C14H8Se2 (Pbca): theory against experiment

Volume. Calculations give 11.26 Å³/atom with r2SCAN+rVV10, 11.45 Å³/atom with PET-OMat-S+D3(BJ) (machine-learned potential), 11.27 Å³/atom with rVV10, 11.88 Å³/atom with HSE06+D3 and 11.3 Å³/atom with r2SCAN+D3(BJ). Experiment gives 11.95 Å³/atom (293 K, diffraction).